AlRhRu in I4mm was studied in PET-OMat-S (machine-learned potential), where its elastic constant C44 equals 148.0 GPa, its Poisson's ratio (Hill average) equals 0.329, its longitudinal speed of sound in a polycrystal equals 5.828 km/s, its transverse speed of sound in a polycrystal equals 2.945 km/s and its elastic Debye temperature equals 409.8 K. Within LDA, Au4C3 in R-3m is found to have a density of states within about 0.2 eV of the Fermi level of 0.420 states/eV per atom. AgLaO<sub>2</sub> in R-3m (-2% uniaxial strain along [0001]) was studied in LDA, where its volume equals 19 Å³/atom. AlSc<sub>2</sub>N<sub>3</sub> in I4/mmm was studied in PBEsol, where its elastic constant C44 equals 183.0 GPa, its Poisson's ratio (Hill average) equals 0.195, its longitudinal speed of sound in a polycrystal equals 10.18 km/s, its transverse speed of sound in a polycrystal equals 6.266 km/s and its elastic Debye temperature equals 943.6 K. SnHfO<sub>4</sub> in P-4m2 was studied in r2SCAN, where its mean electron mass equals 0.31 m_e. rock-salt indium(III) nitride was studied in PBE (remark: without LO-TO splitting), where its top optical phonon equals 250 cm-1. Experiment gives InN (F-43m) a highest zone-centre phonon of 457 cm⁻¹ (film, Raman scattering). Within PBE, hexagonal zinc(II) selenide (+2% biaxial strain in the (0001) plane) is found to have a strain normal to the (0001) plane of -1.085 %. Hf<sub>2</sub>AgInO<sub>6</sub> in I-42m was studied in PBE, where its energy of formation equals -2.4 eV/atom. Within PBEsol, B<sub>4</sub>N<sub>3</sub>As in Pmm2 (+1% biaxial strain in the (100) plane) is found to have a lattice constant a of 2.727 Å, a lattice constant b of 5.689 Å, a lattice constant c of 3.933 Å, a density of 4.358 g/cm³, a mean distance to the nearest neighbour of 1.656 Å and a shortest distance from B to its first shell of neighbours of 1.576 Å. Pr2O3 in P-3m1 was studied in LDA, where its density of states within about 0.2 eV of the Fermi level equals 3.266 states/eV per atom, its spin polarisation near the Fermi level equals 100 % and its largest spin moment on one atom equals 1.899 μB. Within HSE06, cubic HfO2 in Fm-3m (at 12 GPa) is found to have a calculated smallest direct gap of 5.559 eV. As measured, HfO2 (phase not stated) at ambient pressure has a smallest direct gap of 5.9 eV. wurtzite indium(III) phosphide was studied in AM05, where its hole mass (harmonic mean over directions) equals 0.146 m_e. In the lab, InP (P63mc) shows a hole mass of 0.25 m_e (nanostructure, in the basal plane, magneto-photoluminescence up to 29 T). Pb<sub>3</sub>ZnO<sub>4</sub> in P4mm (on the lattice of ZnSn3O4) was studied in PBE+D3(BJ), where its mean electron mass equals 0.45 m_e. TaYBr<sub>7</sub>F in P1 was studied in optB88-vdW (remark: doubtful), where its mean electron mass equals 2.66 m_e. Within LAK, Al<sub>2</sub>YLuO<sub>6</sub> in P4/mmm (at 3 GPa) is found to have a hole mass (harmonic mean over directions) of 0.766 m_e. LuYLa<sub>2</sub>O<sub>6</sub> in P2<sub>1</sub>/c (+2% biaxial strain in the (001) plane) was studied in MACE-MPA-0 (machine-learned potential), where its volume equals 15 Å³/atom.